DFT results

[GLLB-SC] CSe2 [Pa-3, no. 205]: computed Eg (direct) = 3.721 eV
[PBEsol+D3(BJ)] CdKO2Rb [I4mm, no. 107], biaxial ε∥ = -1.5%, (001) plane: average volume per atom = 21.0 A^3/atom
[HSE06] Hf4N4Nb [I4/m, no. 87]: electronic DOS in a window of about ±0.2 eV centered on the Fermi energy = 0.240 states/eV per atom
[PBEsol] B6Co21Mn2 [Fm-3m, no. 225], pressurized to 6 GPa: net spin moment = 0.80 μ_B/atom
[PBEsol] Ta7Cu6 [R-3m], +0.5% biaxial strain in the (0001) plane: electronic DOS in a window of about ±0.4 eV centered on the Fermi energy = 0.773 states/eV per atom, energy relative to the unstrained structure = 0.718 meV per atom, ⟨σ∥⟩ (tension positive) = 1.818 GPa
[PBEsol+SOC] CrNi6Sb [P4/mmm]: net spin moment = 0.31 μ_B/atom
[r²SCAN0] C9H6FeO8 [P-1], at 1.5 GPa: computed Eg (direct) = 4.728 eV
[rVV10] Mn2Fe3Ga4 [P-3m1], at 12 GPa (remark: doubtful): average volume per atom = 12.1 A^3/atom
[r²SCAN] T′-type La3Ni2O6, biaxial ε∥ = -2.4%, (001) plane: unit-cell parameter a = 3.837 angstrom, c = 19.83 angstrom, volumetric mass density = 7.166 g/cc, nearest-neighbor distance averaged over all atoms = 2.126 angstrom, shortest La–neighbor distance in the first coordination shell = 2.332 angstrom, distance from La to its farthest first-shell neighbor = 2.539 angstrom; vs experimental value: unstrained La3Ni2O6 (I4/mmm): a = 3.969, c = 19.315 Å (298 K, diffraction)
[r²SCAN] AlPS2Se2 [P1]: compression modulus = 24 GPa
[LDA] L12-ordered Au3Cu, biaxial ε∥ = -1%, (110) plane: computed band gap = 0.00 eV; vs experimental value: unstrained Au3Cu (ordered L1_2, Pm-3m): band gap 0 eV (metallic, no gap)
[r²SCAN] CdO6SiZn3 [R3m, no. 160]: volumetric mass density = 5.736 g/cc, nearest-neighbor distance averaged over all atoms = 1.937 angstrom, unit-cell parameter a = 3.185 angstrom, c = 42.78 angstrom, average of the 7 shortest interatomic distances from the Si site = 1.982 angstrom
[GAM] Al2As5In4P [P3m1, no. 156]: formation enthalpy = 0.01 eV/atom
[r²SCAN] Pt6SnTi [P4/mmm, no. 123]: formation enthalpy = -0.67 eV/atom
[r²SCAN] AlMo3 [Fm-3m, no. 225]: elastic stiffness coefficient c44 = 111.6 GPa, ν_VRH = 0.363, longitudinal acoustic velocity (polycrystalline average) = 6.123 km/s, aggregate shear-wave velocity VS = 2.836 km/s, elastic Debye temperature θD = 382.7 K
[r²SCAN] As2P3TeY6 [C2/m, no. 12]: elastic Debye temperature θD = 382.2 K
[TASK] cinnabar-type HgSe: me* = 0.45 m₀; vs experimental value: HgSe (zinc blende, F-43m): electron mass 0.03 m_e
[PBEsol] As5Bi3Te6 [Pm, no. 6], biaxial ε∥ = -2%, (001) plane: average volume per atom = 27.8 A^3/atom
[PBEsol] Cu5MgS5Se [P3m1, no. 156], biaxial ε∥ = -0.75%, (0001) plane: average volume per atom = 18.0 A^3/atom
[mBEEF] NbZr2TiN2 [Amm2]: R(589 nm) = 50.56 %, optical constant n at 589 nm = 3.281, Im(ñ) at 589 nm = 2.867, optical constant n at 193 nm = 1.813, Im(ñ) at 193 nm = 2.251
[PBEsol] MgO7Si2Sn [C2, no. 5]: formation enthalpy = -2.59 eV/atom
[r²SCAN] In2GaAl2BAs6 [P1], P1 order with 55% unlike pairs: formation enthalpy = -0.31 eV/atom
[BLYP] As2NaO7Sc [C2, no. 5], biaxial ε∥ = -1%, (001) plane: energy relative to the unstrained structure = 1.054 meV per atom, ⟨σ∥⟩ (tension positive) = -1.209 GPa
[PBEsol] AlAu3O6 [P-1, no. 2] (remark: doubtful: it relaxed to a cell whose proportions differ from the given one's by over 8%): formation enthalpy = -0.91 eV/atom